Calculated properties

Ba2SeH2 (I4/mmm), -0.8% uniaxial strain along [100] by r2SCAN -> average volume per atom 24.2 Å³/atom
K2MgCoH6 (No. 164) by vdW-DF3-opt1 -> average volume per atom 13.2 Å³/atom
ScSiGeTaO8 (No. 119) by r2SCAN -> average volume per atom 10.8 Å³/atom
Al3B3N4As2 (No. 156) by r2SCAN -> average volume per atom 11.1 Å³/atom
AgBC4N4 (No. 215), -0.8% uniaxial strain along [001] by PBEsol -> average volume per atom 18.4 Å³/atom
TlGaF6 (No. 148), +1.5% biaxial strain in the (0001) plane by PBEsol -> average volume per atom 13.9 Å³/atom
ordered BCl1.5I1.5 (No. 174), at 1 GPa by rev-vdW-DF2 -> average volume per atom 30.9 Å³/atom
Ti2CuAl (No. 47), +1.5% biaxial strain in the (001) plane by PBEsol -> average volume per atom 15.0 Å³/atom
C2H5O3Re (No. 14), at 1.5 GPa by rVV10 -> average volume per atom 9.9 Å³/atom [observed: C2H5O3Re (P21/c) at ambient pressure: volume = 11.16 Å³/atom (150 K, diffraction)]
KGaSe2 (I-42d) by vdW-DF3-opt1 -> average volume per atom 27.9 Å³/atom
Na3Ba3Sb2Bi (No. 189), at 3 GPa by PET-OMat-S (machine-learned potential) -> average volume per atom 33.2 Å³/atom
C10H22MgN4O16P4 (No. 2), at 2 GPa by PET-OMAD-S+D3(BJ) (machine-learned potential) -> average volume per atom 8.3 Å³/atom [observed: C10H22MgN4O16P4 (P-1) at ambient pressure: volume = 9.42 Å³/atom (294 K, diffraction)]
Lu2Si2O7 (Fd-3m) by r2SCAN -> average volume per atom 9.8 Å³/atom [observed: Lu2Si2O7 (C2/m): volume = 12.51 Å³/atom (293 K, diffraction)]
KNaLiAu3P2 (R3m) by PET-MAD-S 1.6+D3(BJ) (machine-learned potential) -> average volume per atom 21.7 Å³/atom
CsTcI6 (R-3m) by PBEsol -> average volume per atom 41.4 Å³/atom
TaAu6Ni (No. 123) by PET-OMat-S (machine-learned potential) -> average volume per atom 17.1 Å³/atom
Y6WS12 (No. 148), -1.6% biaxial strain in the (0001) plane by r2SCAN -> average volume per atom 22.9 Å³/atom
Mg4ZrAg5 (No. 123), +0.5% biaxial strain in the (110) plane by PBEsol -> average volume per atom 18.1 Å³/atom
Ti2CoRuSi2 (No. 160) by HSE06 -> average volume per atom 15.2 Å³/atom
Mo2VSe2Te4 (No. 156), +2% biaxial strain in the (0001) plane by r2SCAN+rVV10 -> average volume per atom 25.2 Å³/atom
SO4 (No. 15) by rVV10 (remark: doubtful) -> average volume per atom 14.1 Å³/atom [observed: SO4 (F-43m): volume = 17.67 Å³/atom (diffraction)]
YCoIn (C2/m) by PBEsol -> average volume per atom 20.0 Å³/atom
CuTePSe (R3m) by SCAN+rVV10 -> average volume per atom 23.6 Å³/atom
Sc2CoIn8 (No. 123) by r2SCAN+rVV10 -> average volume per atom 21.2 Å³/atom